Computed values

Calculations on CaRhZn [Imma, no. 74] with DFT (PBEsol) (remark: without LO-TO splitting) yield a highest-frequency Γ mode without LO–TO splitting of 244 cm^-1.

Calculations on MoSi2-type Ti₂Zn with DFT (r2SCAN) (remark: without LO-TO splitting) yield a highest-frequency Γ mode without LO–TO splitting of 287 cm^-1.

With hybrid DFT (HSE06), we obtain for BaCdO₂ [R3̄m, no. 166] (remark: doubtful: it includes the strain energy of another functional's geometry) a formation energy per atom of -1.75 eV/atom.

Calculations on RuCuAl₂ [R3m, no. 160] (in the unit cell of AgCuAl₂) with HISS (remark: doubtful) yield a mean magnitude of the group velocity on the Fermi surface of 8.218 10⁵ m/s.

With LAK, we obtain for Ga₂Al₂BSb₅ [R3m, no. 160] an electronic DOS in a window of about ±0.2 eV centered on the Fermi energy of 0.028 states/eV per atom.

With r²SCAN+D3(BJ)-ATM, we obtain for Sr₂ZrTiO₆ [Pm, no. 6] a mean clamped-ion dielectric constant of 3.231 and a static refractive index n(0) averaged over directions of 1.798.

Calculations on CdHOBr [P63mc] with DFT (PBEsol) (remark: without LO-TO splitting) yield a highest-frequency Γ mode without LO–TO splitting of 3544 cm^-1.

Calculations on Pd₅Zn [P6̄2m, no. 189] with hybrid DFT (HSE06) (remark: doubtful: it includes the strain energy of another functional's geometry) yield a formation energy per atom of -0.30 eV/atom.

Calculations on ZrTa2Ru [P4mm] with PET-OMAD-S (machine-learned potential) yield a formation energy per atom of -0.22 eV/atom.

With PET-OMat-S (machine-learned potential), we obtain for Ba₂Al₇Si [P4̄m2, no. 115] an atomic volume of 23.5 Å³/atom.

Calculations on Li₃Tl₂Br₅ [C2/m, no. 12] (-0.5% biaxial strain parallel to (001)) with DFT (PBEsol) (remark: without LO-TO splitting) yield a highest-frequency Γ mode without LO–TO splitting of 347 cm^-1.

With hybrid DFT (HSE06), we obtain for BeCdSe₂ [Cm, no. 8] (-2.25% biaxial strain parallel to (010)) a calculated energy band gap of 2.74 eV.

Calculations on Y₆MoO₁₂ [R3̄, no. 148] (uniaxial strain ε = +1.5% along [112̄0]) with hybrid DFT (HSE06) yield a calculated energy band gap of 3.65 eV.

Calculations on MgPt2In [I4/mmm] (+1.5% biaxial strain in the (001) plane) with DFT (r2SCAN) yield an a-axis lattice constant of 4.246 Å, a lattice constant c of 7.406 Å, a calculated density of 13.17 g/cm^3, a mean nearest-neighbour distance of 2.817 Å, a shortest Mg nearest-neighbour distance of 2.817 Å and a maximum first-shell Mg–neighbour separation r_max of 3.002 Å.

Calculations on MgPb₃Se₃Te [R3m, no. 160] with MACE-MPA-0 (machine-learned potential) yield a lowest q = 0 optical phonon frequency ν_opt (minus sign if imaginary) of 29.59 cm^-1.

With WC, we obtain for TiIrCu₄ [F4̄3m, no. 216] an electronic DOS in a window of about ±0.2 eV centered on the Fermi energy of 0.800 states/eV per atom.

Calculations on C15 ZrCr2 [Fd-3m] with hybrid DFT (HSE06) yield an atomic volume of 14.7 Å³/atom. In the lab, ZrCr2 (Fd-3m) shows a volume of 15.65 Å³/atom (diffraction).

Calculations on PdInO2 [R-3m] with SevenNet-0 (machine-learned potential) yield a formation energy per atom of -1.01 eV/atom.

Calculations on HfTi₂GeO₈ [Cmm2, no. 35] with hybrid DFT (HSE06) yield a calculated energy band gap of 3.29 eV.

Calculations on RbPbSbBr₄Cl₂ [C2, no. 5] with hybrid DFT (HSE06) yield a calculated density of 3.700 g/cm^3, a mean nearest-neighbour distance of 2.837 Å, an a-axis lattice constant of 7.417 Å, a lattice constant b of 13.10 Å, a lattice constant c of 7.442 Å and a lattice angle β of the conventional cell of 92.30 degrees.

With rVV10, we obtain for Cu2Si2S3O3 [Pmm2] a calculated energy band gap of 0.00 eV.

With DFT (r2SCAN), we obtain for TiP [P-6m2] (remark: without LO-TO splitting) a highest-frequency Γ mode without LO–TO splitting of 337 cm^-1.

Calculations on GeC [R3̄m, no. 166] (-0.5% biaxial strain parallel to (0001)) with SCAN+rVV10 yield a strain energy per atom of 0.860 meV atom⁻¹ and an average in-plane stress (tensile positive) of -2.474 GPa.

With SevenNet-0 (machine-learned potential), we obtain for sphalerite-type CdSe (-3% biaxial strain parallel to (111)) a strain energy per atom of 12.31 meV atom⁻¹ and an average in-plane stress (tensile positive) of -2.243 GPa.

Calculations on NiAs-type PtSn with rVV10 (remark: without LO-TO splitting) yield a highest-frequency Γ mode without LO–TO splitting of 170 cm^-1.

With DFT-LDA, we obtain for B19 VPt (uniaxial strain ε = -0.8% along [010]) an electronic DOS in a window of about ±0.2 eV centered on the Fermi energy of 0.982 states/eV per atom and a mean magnitude of the group velocity on the Fermi surface of 3.171 10⁵ m/s.

With vdW-DF3-opt2, we obtain for AgZn₂InSe₄ [I4̄2m, no. 121] (remark: doubtful: it includes the strain energy of another functional's geometry) a formation energy per atom of -0.50 eV/atom.

With DFT-LDA, we obtain for Zr₂Ag₃ [I4/mmm, no. 139] an electronic DOS in a window of about ±0.2 eV centered on the Fermi energy of 0.951 states/eV per atom.

With rev-vdW-DF2, we obtain for Lu2ScBiO6 [R3] (remark: doubtful: it includes the strain energy of another functional's geometry) a formation energy per atom of -3.12 eV/atom.

With DFT-LDA, we obtain for Al₂Si₂O₇ [C2/m, no. 12] a calculated minimum direct band gap of 5.395 eV.

Calculations on TiNbAl2 [P4/mmm] with OFR2 yield a formation energy per atom of -0.41 eV/atom.

With r²SCAN+SOC, we obtain for La₂Ge₂Se [R3̄m, no. 166] an atomic volume of 26.1 Å³/atom.